First-principles data

At the HSE06@PBE level, trigonal WMoSeTe3 (P3m1, trigonal) (-1% biaxial strain in the (0001) plane) shows a calculated min. direct gap of 1.380 eV.

According to LAK, tetragonal KCuWN2 (P-4m2, tetragonal) has a DOS near E_F (about ±0.2 eV) of 0.535 states/eV per atom.

At the DFT-LDA level, tetragonal ordered Hf0.75Zr0.25O2 (P-4m2, tetragonal) shows an electron band mass of 0.93 mₑ.

Experiment gives MnFeCoNi (fcc, Fm-3m) a saturation moment per atom of 0.19 μB (as-cast, not at 0 K). At the DFT (PBEsol) level, trigonal MnFeCoNi (P3m1, trigonal) (remark: doubtful) shows a net magnetic moment μ of 0.4 μB per atom.

According to MACE-MPA-0 (machine-learned potential), YIn2GaN4 (I4/mmm) has a G_VRH of 85.03 GPa, an E_VRH of 216.6 GPa, an elastic stiffness c11 of 226.3 GPa, an elastic stiffness c12 of 95.09 GPa, an elastic stiffness c13 of 126.1 GPa and an elastic stiffness c33 of 327.0 GPa.

According to rev-vdW-DF2, rhombohedral SrSnS3 (R3m, rhombohedral) (at 1.5 GPa) has a cell volume per atom of 23 Å^3/atom.

At the DFT (PBE) level, YAg2 (I4/mmm) (+0.75% shear strain between [110] and [001]) shows an average distance from each atom to its closest neighbor of 3.035 angstrom, a min. Y–1NN distance of 3.059 angstrom and a longest Y–X distance (X = first-shell neighbor) of 3.090 angstrom.

In experiments on unstrained Ba2ZrTiO6 (alloy, Pm-3m), the band gap is 3.3 eV (diffuse reflectance). At the WC level, Ba2ZrTiO6 (P4/mmm) (+1.5% biaxial strain in the (110) plane) shows a calculated bandgap energy of 2.0 eV.

At the PBE0@PBE level, MgCdTe2 (P-4m2) shows a calculated bandgap energy of 3.0 eV.

At the DFT (PBEsol) level, hexagonal TiSiC2 (P6_3mc, hexagonal) shows a lattice parameter a of 3.221 angstrom, a lattice constant c of 10.29 angstrom, a density of 3.591 g/cm^3 and an average distance from each atom to its closest neighbor of 1.913 angstrom.

According to WC, orthorhombic Cr2HfZrN4 (Cmmm, orthorhombic) (-4.5% biaxial strain in the (001) plane) has a DOS near E_F (about ±0.2 eV) of 0.338 states/eV per atom, a spin polarisation near the Fermi level of 5.54 % and a largest atomic spin magnetic moment of 2.439 Bohr magnetons.

When Sb (R-3m) is measured, the shear modulus is 20.4 GPa and the Young's modulus is 80 GPa (293 K). According to PET-OMAD-S (machine-learned potential), Sb (P6/mmm) has a G_VRH of 14.62 GPa, an E_VRH of 40.79 GPa, an elastic stiffness c11 of 96.49 GPa, an elastic stiffness c12 of 76.76 GPa, an elastic stiffness c13 of 23.45 GPa and an elastic stiffness c33 of 142.3 GPa.